TaCo (space group Pm-3m), -1% biaxial strain in the (001) plane | GGA-PBEsol (remark: not the ground state) | density of electronic states g(E) within roughly 0.2 eV on either side of the Fermi level: 1.453 states/eV per atom | mean Fermi velocity ⟨vF⟩: 2.658 10⁵ m/s | near-EF spin polarization: -11.00 % | largest local spin magnetic moment μ_spin: 1.089 μ_B | MAE density (easy axis if positive): 3.002 MJ/m³ | orbital moment of the most magnetic element: 0.088 μ_B
Pd2Zn3 (space group P-3m1), under biaxial strain of +3% in the (0001) plane, other dimensions fixed | TM | density of electronic states g(E) within roughly 0.2 eV on either side of the Fermi level: 0.379 states/eV per atom | strain energy: 19.07 meV atom⁻¹ | ⟨σ∥⟩ (tension positive): 6.818 GPa
TaNb6Au (space group Amm2) | MS-PBEl | density of electronic states g(E) within roughly 0.2 eV on either side of the Fermi level: 0.806 states/eV per atom
Zr5TaGe4 (space group P4/m), +1% (001) biaxial strain | rVV10 (remark: doubtful: the k-mesh, or the interpolation on it, may be too coarse) | density of electronic states g(E) within roughly 0.2 eV on either side of the Fermi level: 0.676 states/eV per atom
Pt7Al (space group Fm-3m), at p = 2 GPa | GGA-PBEsol (remark: doubtful) | density of electronic states g(E) within roughly 0.2 eV on either side of the Fermi level: 1.055 states/eV per atom
Zr2MoSiC4 (space group P3m1) | r²SCAN | density of electronic states g(E) within roughly 0.2 eV on either side of the Fermi level: 0.369 states/eV per atom
HfTa3C4 (space group C2/m) | GGA-PBEsol | density of electronic states g(E) within roughly 0.2 eV on either side of the Fermi level: 0.288 states/eV per atom
Al3In2N2Sb3 (space group Cm) | optB88-vdW | density of electronic states g(E) within roughly 0.2 eV on either side of the Fermi level: 0.113 states/eV per atom
dicobalt boride (space group I4/mcm) | GGA-PBEsol | density of electronic states g(E) within roughly 0.2 eV on either side of the Fermi level: 1.047 states/eV per atom | near-EF spin polarization: -49.25 % | largest local spin magnetic moment μ_spin: 0.950 μ_B; vs measured: ordered moment = 0.81 μB (single crystal, for Co, magnetometry)
MgAu2Ga (space group Fm-3m) | DFT-LDA | density of electronic states g(E) within roughly 0.2 eV on either side of the Fermi level: 0.299 states/eV per atom
HfAgZn2 (space group Fm-3m), in the unit cell of LaAgZn2 | HSE12 | density of electronic states g(E) within roughly 0.2 eV on either side of the Fermi level: 0.420 states/eV per atom | mean Fermi velocity ⟨vF⟩: 6.305 10⁵ m/s | arithmetic mean of the Voigt and Reuss shear moduli: 12.22 GPa | polycrystalline Young's modulus (Hill): 31.57 GPa | C11: 32.40 GPa | C12: 21.76 GPa
SiSe3 (space group P21/m) | DFT-LDA | density of electronic states g(E) within roughly 0.2 eV on either side of the Fermi level: 0.241 states/eV per atom